DFT results

| Compound | Space group | System | Functional | Remark | Result | experiment |
|---|---|---|---|---|---|---|
| orthorhombic FeCo2Pt | Pmmm | (110) facet, 8.4 Å slab | MACE-MPA-0 (machine-learned potential) | - | surface energy per unit area 1.8 J m-2 | - |
| YGaAl2N4 | P-42m | - | GGA-PBEsol | - | cell parameter a 4.606 Å; cell length c 4.687 Å | - |
| orthorhombic Li2CdSiO4 | C222_1 | - | GGA-PBE | - | mass density 3.748 g/cm³; average nearest-neighbor distance 1.802 Å; cell parameter a 7.488 Å; b-axis length 8.088 Å; cell length c 6.389 Å; mean separation ⟨d⟩ between silicon and its 4 closest neighbors 1.658 Å | - |
| rhombohedral Zn2SSe | R3m | (11-20) facet, 5.8 Å slab | GGA-PBEsol | - | average nearest-neighbor distance 2.303 Å; film thickness t from the outermost nuclear positions 4.322 Å; minimum atomic pair distance r_min 2.248 Å | - |
| tetragonal Al3In | I4/mmm | - | rev-vdW-DF2 | - | density of electronic states g(E) within roughly 0.4 eV on either side of the Fermi level 0.434 states/eV per atom | - |
| monoclinic HfW2TiSi4 | Pm | As_Si center (site 1 of 8), substitution level 1/16 | GGA-PBEsol | - | density of electronic states g(E) within roughly 0.4 eV on either side of the Fermi level 0.531 states/eV per atom | - |
| rhombohedral PtTe | R-3m | Te_i^{0} center, (0001) biaxial strain ε = +1%, 28-atom cell, Te-rich limit | GGA-PBEsol | doubtful | energy of formation 1.1 eV | - |
| trigonal WSSe | P-3m1 | atomically thin sheet, N = 4 layers | LDA | - | ionization potential (IP) 5.4 eV | - |
| orthorhombic TiVO4 | Cmmm | (100) facet, 12.9 Å slab | PET-OMat-S (machine-learned potential) | - | surface energy per unit area 0.3 J m-2 | - |
| MnP-type platinum monosilicide | - | (001) facet, 14.8 Å slab | GGA-PBEsol | - | average nearest-neighbor distance 2.408 Å; film thickness t from the outermost nuclear positions 13.82 Å; minimum atomic pair distance r_min 2.364 Å | - |
| monoclinic TaSnSe4 | P2/m | atomically thin sheet, N = 2 layers | rev-vdW-DF2 | - | density of electronic states g(E) within roughly 0.2 eV on either side of the Fermi level 0.406 states/eV per atom | - |
| tetragonal lead zirconate titanate 50/50 | I4mm | - | GGA-PBEsol | - | average ε_∞ 6.531; polarization-averaged long-wavelength refractive index 2.556; birefringence (n_e − n_o) -0.075 | PbZr0.5Ti0.5O3 (alloy, P4mm): refractive index 2.54 (film, ellipsometry at 633 nm); PbZr0.5Ti0.5O3 (perovskite, P4mm): electronic permittivity 5.64 (film, spectroscopic ellipsometry) |
| tetragonal BaZn2Sn2 | P4/nmm | (100) facet, 7.1 Å slab | GGA-PBEsol | - | surface energy per unit area 0.7 J m-2 | - |
| hexagonal Ge3Si3N8 | P-6 | Ga_Ge center, substitution level 1/6 | revPBE | doubtful: the moment doesn't fit the electron count, so bands are partly filled on this k-mesh | computed largest eigenvalue gap in the neighborhood of the Fermi level 3.296 eV; computed HOMO-LUMO gap 0.000 eV | - |
| tetragonal TiAu2 | I4/mmm | (001) facet, 16.9 Å slab | LDA | - | density of electronic states g(E) within roughly 0.2 eV on either side of the Fermi level 1.056 states/eV per atom; largest atomic spin magnetic moment 0.000 μB | - |
| tetragonal WMoGe2Si2 | P4mm | (110) facet, 4.6 Å slab | GGA-PBE | - | work function φ 4.5 eV | - |
| orthorhombic In3PAsSb | Imm2 | (010) facet, 8.7 Å slab | MACE-MPA-0 (machine-learned potential) | - | surface energy per unit area 0.4 J m-2 | - |
| tetragonal Ge2SiN4 | I-42d | V_Si^{0} center, supercell size: 28 atoms, reference: pure elements | GGA-PBE | - | energy of formation 10.0 eV | - |
| Ge2Sc2Se5 | P-3m1 | - | HSE06 | - | computed VBM–CBM gap 1.2 eV | - |
| MgGe5O6 | Pmm2 | - | HSEsol | - | computed VBM–CBM gap 1.2 eV | - |
| monoclinic magnesium metagermanate | C2/m | - | HSE06@PBE | - | computed VBM–CBM gap 4.7 eV | MgGeO3 (Pbca): optical gap 5.68 eV (polycrystal, 295 K, diffuse reflectance) |
| Ta | Im-3m | (111) surface, 13.3 Å film | spline MEAM (force field) | - | surface energy per unit area 3.6 J m-2 | Ta (Im-3m): mean surface energy 2.5 J/m² (solid-vapor, at the melting point) |
| trigonal Ge3SSeTe | P3m1 | V_Se^{0} center, supercell size: 24 atoms | HSE06@PBE | doubtful: the step to a band edge, which was taken from another method's bands, may not hold here | computed largest eigenvalue gap in the neighborhood of the Fermi level 0.689 eV; computed HOMO-LUMO gap 0.689 eV | - |
| orthorhombic Ga3As2Sb | Imm2 | (010) facet, 12.3 Å slab | PBEsol+D3(BJ) | - | ionization potential (IP) 4.5 eV | - |
| Ag5Zn8 | I-43m | - | GGA-PBEsol | doubtful: the k-mesh, or the interpolation on it, may be too coarse | density of electronic states g(E) within roughly 0.4 eV on either side of the Fermi level 0.197 states/eV per atom | - |
| monoclinic BiSb3Te6 | Pm | atomically thin sheet, 1L | PET-OMat-S+D3(BJ) (machine-learned potential) | - | ΔE_f -0.1 eV/atom | - |
| NiPt | C2/m | - | GGA-PBEsol | - | magnetic moment 0.6 μB per atom | Ni0.5Pt0.5 (alloy, Fm-3m): saturation moment per atom 0.22 μB (average moment per atom) |
| monoclinic Sn2Ge3Se2Te2S | Cm | - | GGA-PBEsol | - | computed VBM–CBM gap 0.2 eV | - |
| Ge6SiC3 | Cm | - | LDA | - | ΔE_f 0.4 eV/atom | - |
| IrCu3Al5 | Imm2 | (010) surface, 6.5 Å film | GGA-PBEsol | - | work function φ 4.6 eV | - |
| orthorhombic WSiGe | Pmmn | (010) facet, 16.1 Å slab | LDA | doubtful: it includes the strain energy of another functional's geometry | surface energy per unit area 2.3 J m-2 | - |
| cubic Al4AsSb3 | P-43m | - | r²SCAN | - | m_e* 0.18 mₑ | - |